First-principles data

## HfTi2O6 in C2
GGA-PBEsol results
ε_s: 40

## Ba2CuAu in R3m
PET-OMat-S (machine-learned potential) results
cell volume per atom: 40 Å³/atom

## CoTe5 in P2/m
HSE06 results
remark: doubtful: it relaxed to a cell whose proportions differ from the given one's by over 8%
calculated electronic band gap: 0.0 eV

## MoPb2 in I4/mcm
r2SCAN+SOC results
cell volume per atom: 23 Å³/atom

## A15 Ta3Au, (001) in-plane biaxial strain of +0.5%
MACE-MPA-0 (machine-learned potential) results
cell volume per atom: 17 Å³/atom
expt.: unstrained Ta3Au (Pm-3n): volume = 17.78 Å³/atom (diffraction)

## Lu2FeZnO6 in R-3
GGA-PBEsol results
C13: 77.32 GPa
C33: 176.4 GPa
C44: 35.76 GPa
maximum atom-resolved spin moment: 1.572 μB
isotropic Poisson ratio (VRH): 0.348
polycrystalline longitudinal sound velocity: 4.859 km/s

## ordered SrPdAuSi0.5Ge1.5 in C2
GAM results
cell volume per atom: 21 Å³/atom

## Zr6CuAg in Pm-3
GGA-PBEsol results
E_f: 0.0 eV/atom